First-principles data

orthorhombic NiSb2 [Pnnm] by r²SCAN → lattice constant a 5.210 Å, lattice constant b 6.310 Å, lattice constant c 3.857 Å, density 7.916 g/cm³, mean distance to the nearest neighbour 2.539 Å, shortest distance between two atoms 2.539 Å; vs measured: a = 5.17, b = 6.31, c = 3.83 Å (on the paper's own axes), density = 7.979 g/cm³ (marcasite, 298 K)
cubic OsCaSrH6 [F-43m] by r²SCAN → lattice constant a 7.435 Å
tetragonal ordered In0.5Al0.5Sb [I-42d] by GGA-PBEsol → lattice constant a 6.339 Å, lattice constant c 12.66 Å, density 5.031 g/cm³, mean distance to the nearest neighbour 2.709 Å, shortest distance between two atoms 2.672 Å
trigonal Ni2CoSi6 [P-3m1] by GGA-PBE → lattice constant a 3.803 Å, lattice constant c 9.413 Å
monoclinic AlGaInN3 [Cm], Ge at the In position (Ge_In) (site 2 of 2), 1 in 6 by GGA-PBE → lattice constant a 12.18 Å, lattice constant b 3.283 Å, lattice constant c 7.816 Å, mean distance from the doped site to its 4 nearest neighbours 1.907 Å, change in volume per atom -1.258 %
monoclinic AlInO3 [Cm], Sn at the In position (Sn_In) (4-fold site), 16.7% Sn by GGA-PBEsol → lattice constant a 12.08 Å, lattice constant b 3.141 Å, lattice constant c 5.951 Å, mean distance from the doped site to its 4 nearest neighbours 2.042 Å, change in volume per atom 0.610 %
orthorhombic TiSiO4 [Pnc2] by GGA-PBE → lattice constant a 4.757 Å, lattice constant b 4.405 Å, lattice constant c 5.226 Å
MgZnO2 [P-4m2], In substituting for Mg, 1 in 8 by GGA-PBE → lattice constant a 3.313 Å, lattice constant c 4.595 Å, mean distance from the doped site to its 4 nearest neighbours 2.124 Å, change in volume per atom 2.811 %
tetragonal Ni8PtMn3 [P4/mmm], Co at the Ni position (Co_Ni) (site 2 of 3), 6.25% Co by GGA-PBE → lattice constant a 3.620 Å, lattice constant c 10.82 Å, mean distance from the doped site to its 12 nearest neighbours 2.534 Å, change in volume per atom -0.046 %
rhombohedral ordered Hf0.4Ti0.6N [R-3m] by GGA-PBE → lattice constant a 3.101 Å, lattice constant c 37.75 Å
tetragonal ordered Si0.5Ge0.5 [I-4m2], under -0.8% of biaxial strain in the (001) plane by GGA-PBEsol → lattice constant a 3.891 Å, lattice constant c 16.80 Å
trigonal SnZrS3Se [P3m1], N at the Se position (N_Se), 1 in 4 by r2SCAN+D3(BJ) → lattice constant a 3.675 Å, lattice constant c 11.90 Å, mean distance from the doped site to its 3 nearest neighbours 2.209 Å, change in volume per atom -1.797 %
monoclinic ordered Sc0.6In0.4N [C2/m] by r²SCAN → lattice constant a 10.65 Å, lattice constant b 3.249 Å, lattice constant c 7.928 Å, density 6.033 g/cm³, mean distance to the nearest neighbour 2.253 Å, β of the conventional cell 119.4 °
TaMo3S6Se2 [Imm2] by PBE+D3(BJ) → lattice constant a 3.225 Å, lattice constant b 24.25 Å, lattice constant c 5.582 Å
Pd2PtNi5 [P4/mmm], Fe substituting for Pd, 12.5% Fe by GGA-PBEsol → lattice constant a 5.219 Å, lattice constant c 3.540 Å, mean distance from the doped site to its 12 nearest neighbours 2.529 Å, change in volume per atom -0.810 %
rhombohedral Bi2MnSe2Te2 [R3m] by rev-vdW-DF2 → lattice constant a 4.195 Å, lattice constant c 39.58 Å, density 7.317 g/cm³, mean distance to the nearest neighbour 2.887 Å, mean spacing of the layers 13.19 Å
rutile TiO2 [P42/mnm], Hf at the Ti position (Hf_Ti), 1 in 8 by GGA-PBE → lattice constant a 4.686 Å, lattice constant c 3.007 Å, mean distance from the doped site to its 6 nearest neighbours 2.072 Å, change in volume per atom 3.038 %
trigonal Al2InSb2As [P3m1], Si at the Sb position (Si_Sb) (next to 4 Al), 1 in 8 by GGA-PBEsol → lattice constant a 4.305 Å, lattice constant c 10.57 Å, mean distance from the doped site to its 4 nearest neighbours 2.460 Å, change in volume per atom -2.078 %
orthorhombic ordered Hf0.5Zr0.5As2 [Pmn21] by LDA → lattice constant a 3.633 Å, lattice constant b 6.705 Å, lattice constant c 8.890 Å, density 8.732 g/cm³, mean distance to the nearest neighbour 2.679 Å, shortest distance between two atoms 2.555 Å
trigonal SnGe4Si [P3m1], As at the Ge position (As_Ge) (site 7 of 8), 1 in 24 by GGA-PBE → lattice constant a 4.167 Å, lattice constant c 20.31 Å, mean distance from the doped site to its 4 nearest neighbours 2.567 Å, change in volume per atom 0.946 %
rhombohedral NbTiCN [R3m] by GGA-PBEsol → lattice constant a 3.061 Å, lattice constant c 15.10 Å, density 6.783 g/cm³, mean distance to the nearest neighbour 2.146 Å, shortest distance between two atoms 2.118 Å
tetragonal PtK2H4 [I4/mmm] by GGA-PBEsol → lattice constant a 5.669 Å, lattice constant c 7.658 Å
monoclinic AlIn2PAs2 [Cm], Si at the P position (Si_P), 16.7% Si by GGA-PBE → lattice constant a 13.92 Å, lattice constant b 4.198 Å, lattice constant c 5.987 Å, mean distance from the doped site to its 4 nearest neighbours 2.537 Å, change in volume per atom 0.514 %
orthorhombic AlNi [Cmmm], Pd at the Ni position (Pd_Ni), under -2% of biaxial strain in the (110) plane, 6.25% Pd by GGA-PBE → lattice constant a 4.010 Å, lattice constant b 4.180 Å, lattice constant c 2.836 Å, mean distance from the doped site to its 8 nearest neighbours 2.549 Å, change in volume per atom 1.025 %